Simulation summary

According to HSE06, orthorhombic Hg2Cd3Se4Te in Imm2 (-1% isotropic strain within the (100) plane) has a computed band gap of 0.56 eV.
According to LAK, tetragonal Co4RhAl5 in P4/mmm (remark: doubtful) has a DOS near EF (about ±0.2 eV) of 0.391 states/eV per atom.
In experiments on unstrained V2O3 (R-3c), the volume is 9.91 Å³/atom (diffraction). At the PBEsol level, corundum-type V2O3 (+2% uniaxial deformation along [11-20]) (remark: doubtful) shows a volume of 9.5 A^3/atom.
According to DD-RSH-CAM, triclinic C46H44N6S2 in P-1 has a computed band gap of 1.85 eV.
Measurements on unstrained SrTiO3 (Pm-3m) find a refractive index of 2.4028 (at 600 nm). At the OFR2 level, tausonite (SrTiO3) (+3% [001]/[110] shear strain) shows a threshold energy for strong absorption (10 per micrometer) of 2.742 eV, an optical reflectance for 589 nm light of 22.00 %, a real refractive index (589 nm) of 2.767, a k (589 nm) of 0.003, a real refractive index (193 nm) of 1.829 and a k (193 nm) of 0.740.
At the r2SCAN+D3(BJ) level, CaSn3Zn2O6 in Cmm2 shows a me* of 0.73 m_0.
At the HSE06+D3 level, triclinic C4H10Se in P1 (+0.5% isotropic strain within the (010) plane) shows a computed lowest direct band-gap energy E_dir of 4.819 eV, a direction-averaged hole mass mh (harmonic mean) of 3.894 m_0, a strain-induced change in total energy of 0.070 meV/atom and an average of the two in-plane principal stresses (tension taken as positive) of 0.009 GPa.
At the r²SCAN level, W4RuRhAl6 in P-3m1 shows an E_f of -0.33 eV atom⁻¹.
According to MACE-MPA-0 (machine-learned potential), Co3Ag2Cu2 in Cm has a bulk modulus B of 127 GPa.
At the WC level, tetragonal ZrRhAl5 in P4/mmm shows a DOS near EF (about ±0.2 eV) of 0.328 states/eV per atom.
At the r²SCAN level, cubic Na3ReH6 in Fm-3m shows a computed band gap of 0.00 eV.
At the r²SCAN level, trigonal Hf2Au4Cd3 in P-3m1 shows a DOS near EF (about ±0.2 eV) of 0.397 states/eV per atom.